orthorhombic TaIrTe₄ [Pmn2₁] was studied in r2SCAN+rVV10, where its formation energy equals -0.42 eV/atom. rhombohedral LuInO₃ [R3̄] was studied in PBEsol, where its formation energy equals -2.58 eV/atom. tetragonal SrZnF₄ [I4₁/a] (ion: Mn2+, site: Sr) was studied in a hybrid's calculation of manganese's light (HSE06 ΔSCF on r2SCAN+U's structure, scaled to measurement), where its energy of Mn²⁺'s emission equals 2.51 eV. Within r2SCAN, ZrTa3C4 [Pm-3m] is found to have a density of 12.29 g/cm³, an energy above competing phases of 25 meV/atom, a cohesive energy of 8.27 eV/atom and a states at Fermi level of 0.28 per eV per atom. Within PBE, L12 TaCo3 [Pm-3m] is found to have a formation energy of -0.24 eV/atom. hexahydroborite (Ca[B(OH)₄]₂·2H₂O) was studied in r2SCAN+rVV10, where its volume equals 7.8 Å³/atom. As measured, Ca[B(OH)4]2·2H2O (P2/c) has a volume of 8.27 Å³/atom (diffraction). the cation-first In₄P₃As-on-GaIn₃As₃Sb heterojunction at a strain of −1.2% was studied in HSE06 with PBE spin-orbit shift and PBE potential alignment (remark: positive if it keeps its carrier in the second material), where its valence band offset equals 0.454 eV and its conduction band offset equals 0.323 eV. Within HSE (33% exact exchange) with charged-cell correction, ZnO doped to 10^20 cm⁻³ with lithium, grown at 1300 °C in 10^−0.3 bar of hydrogen with the anion chemical potential a fraction 1 of the way from the anion-poor to the anion-rich limit, and subsequently annealed at 430 °C (remark: hydrogen from H2 or its compound with the anion, whichever gives it the lower chemical potential) is found to have an acceptor level of 0.499 eV. Si: the Si(001) surface with 1 As, 2 Cl and 2 H added, structure 8a2f9e was studied in our DFT code (PBEsol), where its energy from the start equals -3.74 eV. tetragonal Y₂O₂BrCl [P4mm] (face: (0 0 1)) was studied in r2SCAN+rVV10, where its share of the equilibrium shape on {001} equals 71 %. Within r2SCAN, tetragonal ScCu₂Si₂ [I4/mmm] is found to have a formation energy of -0.53 eV/atom. Within r2SCAN+rVV10, tetragonal LaCu₂GaSe₄ [I4̄2m] is found to have a computed band gap of 0.22 eV. Within r2SCAN+rVV10, monoclinic Y₂CdSe₄ [P2/c] is found to have a magnetic moment of 0.00 μB/atom. Within VASP (PBEsol with hybrid band edges), Na-doped SnS (10^18.8 cm⁻³) grown at 400 °C with an anion share of 0.7 is found to have a log10 of the holes per cm³ of 18.82, an acceptor level of 0.00140 eV, a log10 of the compensating charge per cm³ of 12.32 and a supersaturation of -0.308 eV. rhombohedral LiZnVO₄ [R3] was studied in r2SCAN+U, scaled to measurement, where its energy of Mn²⁺'s emission from r2SCAN+U equals 2.17 eV. Within r2SCAN, rhombohedral Zr₂Al₄C₅ [R3̄m] is found to have a volume of 12.0 Å³/atom. In experiments on Zr2Al4C5 (R3m), the volume is 11.86 Å³/atom (diffraction). Within r2SCAN, W5Al2C4 [R3m] is found to have a density of 12.86 g/cm³, an energy above competing phases of 96 meV/atom, a cohesive energy of 7.13 eV/atom and a states at Fermi level of 0.26 per eV per atom. Within r2SCAN, tetragonal LaIrSn₃ [P4/nmm] is found to have a magnetic moment of 0.00 μB/atom. Within r2SCAN+rVV10, the (001) surface of CsSrPd3Sb3 [C2/m] is found to have a surface energy of 0.16 J/m2. FeO2 [P42/mnm] was studied in r2SCAN, where its density equals 4.94 g/cm³, its energy above competing phases equals -11 meV/atom and its cohesive energy equals 4.87 eV/atom. Within r2SCAN+rVV10, the cubic CaPt(111) surface [Pm3̄m] is found to have a work function of 3.48 eV. Within r2SCAN, orthorhombic Er₃Cu₄Sn₄ [Immm] is found to have a density of 9.25 g/cm³, an energy above competing phases of 16 meV/atom and a states at Fermi level of 0.21 per eV per atom. Within r2SCAN, tetragonal AcBeGe [I4₁md] is found to have a volume of 22.9 Å³/atom. Within VASP (HSE06 single points, Freysoldt), threefold N beside Nb in HfO2, 2.75 nm on 1 nm of SiO2 is found to have a log10 of the threshold drift in mV of -0.535, a log10 of the gate leakage in A/cm² of -1.80 and a log10 of the telegraph noise in µV of 2.09.